As measured, unstrained BN (hexagonal, P63/mmc) has a band gap of 6.4 eV (approximate). Calculations on h-BN (+1.6% axial strain in the [11-20] direction) with LDA yield a calculated electronic band gap of 3.33 eV.
With PET-OMat-S (machine-learned potential), we obtain for Ga5N2P3 (space group Imm2) (P = 3 GPa) a cell volume per atom of 16.3 Å^3/atom.
In experiments on TiO2 (rutile, P42/mnm), the formation enthalpy is -944 kJ/mol (298.15 K). With PBE, we obtain for TiO2 (space group Pnma) a formation energy from the elements of -3.02 eV per atom.
With LDA, we obtain for ordered Ge0.9Si0.1 (space group R3m) a cell volume per atom of 22.0 Å^3/atom.
With PBE, we obtain for MoTi (space group Cmmm) a density of states N(E) averaged over approximately E_F ± 0.2 eV of 1.218 states/eV per atom and a mean Fermi velocity ⟨v_F⟩ of 4.371 10⁵ m/s.
Calculations on ordered Sn0.75Si0.25C (space group P-43m) (under biaxial strain of -0.5% in the (001) plane) with RPBE yield a calculated direct band gap of 1.731 eV.
With MACE-MPA-0 (machine-learned potential), we obtain for Al2CoRu (space group P4/mmm) (+2.25% [110]/[001] shear strain) a lowest q = 0 optical phonon frequency ν_opt (minus sign if imaginary) of 165.0 cm^-1.
Experimentally, CuTi (P4/mmm) has a volume of 14.08 Å³/atom (diffraction). Calculations on CuTi (space group R-3m) with PBE yield a cell volume per atom of 14.7 Å^3/atom.
With HSE06@PBE, we obtain for CdBaSe2 (space group R-3m) (P = 6 GPa) a calculated direct band gap of 2.270 eV.
With HSEsol, we obtain for a freestanding sheet of SnSe (in-plane ε_xx = ε_yy = +2.25%) a calculated electronic band gap of 1.52 eV.
With PBE, we obtain for TiZnTl2S4 (space group C2/m) a formation energy from the elements of -0.73 eV per atom.
With PET-MAD-S 1.6 (machine-learned potential), we obtain for β-Sn (space group I41/amd) a lowest q = 0 optical phonon frequency ν_opt (minus sign if imaginary) of 40.10 cm^-1.
Calculations on NbTaO5 (space group C2/m) (+2% axial strain in the [010] direction) with PBE yield a cell volume per atom of 14.3 Å^3/atom.
Calculations on a freestanding sheet of ordered W0.5Mo0.5O3 (in-plane ε_xx = ε_yy = -3%) with PBEsol (remark: doubtful) yield an electron work function of 7.90 eV.
As measured, SiO2 (P3221) has a volume of 12.58 Å³/atom (298 K, diffraction). Calculations on beta-cristobalite SiO2 (space group I-42d) with PET-OMAD-S (machine-learned potential) yield a cell volume per atom of 15.2 Å^3/atom.
Calculations on a freestanding sheet of InBr with HSE06 yield a calculated direct band gap of 3.110 eV.
Calculations on Zr2GeSiO8 (space group P-4m2) (under biaxial strain of +3% in the (100) plane) with PBEsol yield an E(ε) − E(0) of 14.34 meV atom⁻¹ and a ⟨σ_∥⟩ (tension positive) of 3.337 GPa.
Calculations on ordered In0.5Ga0.5Te (space group P-6m2) with rSCAN yield a calculated electronic band gap of 0.36 eV.
Calculations on CdGeS2 (space group I4/mcm) (+2.25% axial strain in the [001] direction) with SCAN yield a N(E_F) of 0.361 states/eV per atom.
Calculations on Si2GeO6 (space group C2) with WC yield a cell volume per atom of 13.1 Å^3/atom.
With HSE06, we obtain for a freestanding sheet of SnSSe a calculated direct band gap of 1.949 eV.
With LAK, we obtain for SnTiS4 (space group Imma) a calculated direct band gap of 0.479 eV.
With PBEsol, we obtain for AlCd2AgS4 (space group Pmn21) (under biaxial strain of +3% in the (001) plane) a cell volume per atom of 23.5 Å^3/atom.
Calculations on CoFeSeTe (space group Pmm2) (under biaxial strain of -1.5% in the (001) plane) with rev-vdW-DF2 yield a maximum first-shell Te–neighbour separation r_max of 2.469 Å and a (001) out-of-plane strain of 1.299 %.
With PBE, we obtain for NaSb3O9 (space group P6/mmm) a cell volume per atom of 14.8 Å^3/atom.
Measurements on H2FeSO5 (C2/c) find a = 7.086, b = 7.55 Å (295 K, synchrotron powder X-ray diffraction, on the paper's own axes) and a density of 2.97 g/cm³ (monoclinic). Calculations on szomolnokite (H2FeSO5) with r2SCAN (remark: not the ground state) yield an a of 6.954 Å, a lattice parameter b of 7.626 Å, a lattice constant c of 7.588 Å, a calculated density of 3.125 g/cc, a ⟨d_NN⟩ of 1.375 Å and an angle β between the conventional lattice vectors a and c of 116.2 °.
Calculations on GaAlAsSb (space group P3m1) (+2.4% uniaxial strain along [1-100]) with PBE+D3 yield an E(ε) − E(0) of 3.895 meV atom⁻¹ and a uniaxial tensile stress (negative in compression) of 2.015 GPa.
With PBE, we obtain for CuS2 (space group Pnnm) (uniaxial strain ∥ [100]: +1.5%, transverse dimensions constant) a density of states N(E) averaged over approximately E_F ± 0.2 eV of 0.452 states/eV per atom, an E(ε) − E(0) of 1.423 meV atom⁻¹ and a uniaxial tensile stress (negative in compression) of 2.019 GPa.
With LDA, we obtain for SnMgO2 (space group P4mm) a cell volume per atom of 16.6 Å^3/atom.
Calculations on Ru3YSi2 (space group P6/mmm) (under biaxial strain of +1.5% in the (10-10) plane) with PET-MAD-S 1.6 (machine-learned potential) yield a cell volume per atom of 16.1 Å^3/atom.
With AM05, we obtain for NbVSi4 (space group C2/m) a calculated electronic band gap of 0.00 eV.
Calculations on cubic AlLaO3 (under biaxial strain of +1% in the (001) plane) with LAK (remark: doubtful) yield a hole effective mass (harmonic mean over directions) of 0.943 m_e.